compound & space group & system & method & remark & result & expt. \\
\hline
gamma-silicon nitride & - & shear strain of +5.4% between the [001] and [110] directions & r2SCAN meta-GGA & - & average nearest-neighbor distance 1.797 Å; minimum distance from N to its nearest neighbors 1.740 Å; longest N bond length in the first coordination shell 1.883 Å & - \\
TiRh3 & Pm-3m & -1.5% uniaxial strain along [001] & GGA-PBEsol & - & average volume per atom 13.6 Å^3/atom & unstrained TiRh3 (Pm-3m): volume 13.96 Å³/atom (diffraction) \\
TaHfSi2P2 & P4mm & - & GGA-PBEsol & - & D(E) averaged from about 0.2 eV below to about 0.2 eV above EF 0.206 states/eV per atom; Voigt–Reuss–Hill shear modulus 90.73 GPa; Young's modulus (Voigt–Reuss–Hill average) 230.2 GPa; elastic modulus C11 298.3 GPa; elastic modulus C12 94.03 GPa; elastic modulus C13 85.18 GPa & - \\
InTeS & Cmcm & under an applied pressure of 4.5 GPa & GGA-PBEsol & doubtful: the k-mesh, or the interpolation on it, may be too coarse & D(E) averaged from about 0.2 eV below to about 0.2 eV above EF 0.206 states/eV per atom & - \\
Cd3BeSe2Te2 & C2 & - & SevenNet-0 (machine-learned potential) & - & Voigt–Reuss–Hill shear modulus 13.27 GPa; Young's modulus (Voigt–Reuss–Hill average) 36.03 GPa; frequency of the highest optical mode at Γ in the computed cell 448.4 1/cm; formation energy referenced to the I-42d phases of Be2SeTe and Cd2SeTe 18.91 meV/atom; Poisson's ratio from the Hill-averaged bulk and shear moduli 0.358; longitudinal sound velocity vl (polycrystalline) 3.325 km/s & - \\
Zn4CdTe5 & P3m1 & (0001) biaxial strain, ε = +2% & HSE06 hybrid DFT & - & calculated smallest valence-to-conduction band gap at the same k-point 1.839 eV & - \\
Zr3TiSe8 & Cm & - & AM05 & doubtful: it includes the strain energy of another functional's geometry & formation energy referenced to the P21/m phases of ZrSe2 and TiSe2 9.725 meV/atom & - \\
AlBNP & P3m1 & (0001) biaxial strain, ε = +0.75% & vdW-DF3-opt2 & - & average volume per atom 11.7 Å^3/atom & - \\
yuanjiangite (SnAu) & - & - & r2SCAN meta-GGA & - & resistivity ρ at 300 K 11.9 μΩ-cm & resistivity 11.1 μΩ cm (298 K) \\
InNa3I3Cl3 & P1 & - & r2SCAN meta-GGA & doubtful: the cell and its end members may not have kept one structure & formation energy referenced to the R-3 phases of Na3InCl6 and Na3InI6 18.44 meV/atom & - \\
AlY2Si3 & Imm2 & - & HSE06 hybrid DFT & doubtful: it includes the strain energy of another functional's geometry & E_f -0.62 eV/atom & - \\
Ga4NP2Sb & R3m & - & DFT-LDA & - & D(E) averaged from about 0.2 eV below to about 0.2 eV above EF 0.149 states/eV per atom & - \\
B3 magnesium selenide & - & - & HSE06 hybrid DFT & - & calculated band gap 3.65 eV & band gap 4.05 eV (zinc blende, 300 K) \\
Ba2Te2SeS & P1 & - & r2SCAN meta-GGA & doubtful: the k-mesh, or the interpolation on it, may be too coarse & harmonic average of the effective mass of holes over crystal directions 1.241 m_0; formation energy referenced to the P1 phases of Ba2Se3S and Ba2Te3S 13.96 meV/atom & - \\
BiNa2LiCl6 & R3 & - & SevenNet-0+D3(BJ) (machine-learned potential) & - & elastic modulus C44 8.94 GPa; Poisson's ratio from the Hill-averaged bulk and shear moduli 0.360; longitudinal sound velocity vl (polycrystalline) 3.339 km/s; polycrystalline transverse sound velocity 1.563 km/s; Debye temperature derived from elastic moduli 180.1 K & - \\
Sn5ZrN8 & R-3m & - & r2SCAN meta-GGA & doubtful & harmonic average of the effective mass of holes over crystal directions 1.233 m_0 & - \\
Ga2Se2Te & I41md & -2% uniaxial strain along [001] & GGA-PBEsol & - & average volume per atom 27.8 Å^3/atom & unstrained Ga2Se2Te (I41md): volume 28.26 Å³/atom (diffraction) \\
delafossite CoPdO2 & R-3m & - & HSE06 hybrid DFT & - & average volume per atom 10.2 Å^3/atom & - \\
AlNiGe & F-43m & uniaxial strain ε = +0.8% along [110] & HSE06 hybrid DFT & - & average volume per atom 14.6 Å^3/atom & - \\
Cd2AsI & I-42d & at the lattice parameters of Cd2AsBr & GGA-PBEsol & without LO-TO splitting & highest phonon wavenumber at q = 0 (without LO–TO splitting) 267 1/cm & - \\
K2H2S & C2/c & - & GGA-PBEsol & - & Debye temperature derived from elastic moduli 268.0 K & - \\
Cd2Pb2STe3 & P3m1 & - & GGA-PBEsol & - & calculated band gap 1.19 eV & - \\
WTi5C3 & P3m1 & - & GGA-PBEsol & without LO-TO splitting & highest phonon wavenumber at q = 0 (without LO–TO splitting) 668 1/cm & - \\
hcp gold & P6_3/mmc & uniaxial strain ε = +1% along [11-20] & DFT-LDA & - & calculated band gap 0.00 eV & unstrained Au (phase not stated): band gap 0 eV (a metal, no gap) \\
B2AsN & P-4m2 & - & GFN1-xTB (tight binding) & - & formation energy referenced to the F-43m phases of BN and BAs 631.8 meV/atom & - \\
chalcopyrite magnesium silicon phosphide & - & uniaxially strained by +2% along [110], zero transverse strain & r2SCAN meta-GGA & - & average nearest-neighbor distance 2.336 Å; minimum distance from Mg to its nearest neighbors 2.560 Å; longest Mg bond length in the first coordination shell 2.577 Å & - \\
TlMgO6I & P312 & under an applied pressure of 8 GPa & HLE17 & - & calculated smallest valence-to-conduction band gap at the same k-point 1.475 eV & - \\
Al3CuN2S2 & P-4m2 & - & GGA-PBEsol & doubtful & mean clamped-ion dielectric constant 6.700; mean long-wavelength refractive index 2.588 & - \\
SnNb2Ti & P4_2/mmc & - & HSEsol & - & average volume per atom 17.8 Å^3/atom & - \\
Pd2GeSi & P4mm & - & PET-MAD-S 1.6 (machine-learned potential) & without LO-TO splitting & highest phonon wavenumber at q = 0 (without LO–TO splitting) 315 1/cm & - \\
OsTiP & P-62m & - & GGA-PBEsol & - & average volume per atom 13.6 Å^3/atom & - \\
Sc2GaAlN4 & P4/mmm & at 1.5 GPa & WC & - & average volume per atom 10.2 Å^3/atom & - \\